With r2SCAN+rVV10, we obtain for HgIBr (space group P21, #4) a volume of 35.6 Å³ per atom.
Calculations on BaMgI4 (space group Pnma, #62) with r2SCAN+rVV10 yield a volume of 45.0 Å³ per atom.
With r2SCAN, we obtain for YNiSi2 (space group Cmcm) a volume of 16.4 Å³ per atom.
Calculations on Lu7Pd2Te2 (space group Imm2, #44) with r2SCAN yield a volume of 25.4 Å³ per atom. Experimentally, it has a volume of 25.34 Å³/atom (diffraction).
Calculations on SrFeP (space group P63/mmc, #194) with r2SCAN yield a volume of 21.7 Å³ per atom.
With r2SCAN, we obtain for ScMn6GaPb5 (space group Pmm2, #25) a volume of 22.0 Å³ per atom.
With r2SCAN, we obtain for ordered Ba0.75Ca0.25Se (space group P-3m1, #164) a volume of 34.3 Å³ per atom.
Calculations on KLi2Bi (space group Pmmn, #59) with PBE yield a volume of 29.7 Å³ per atom.